Calculated properties

A15 Mo₃Si by revPBE → cell length a 4.922 Å [experimental value: a = 4.89 Å]
diamond cubic Si (space group Fd-3m) by r2SCAN+D4 → bulk modulus 98 GPa [experimental value: bulk modulus 99 GPa (diamond)]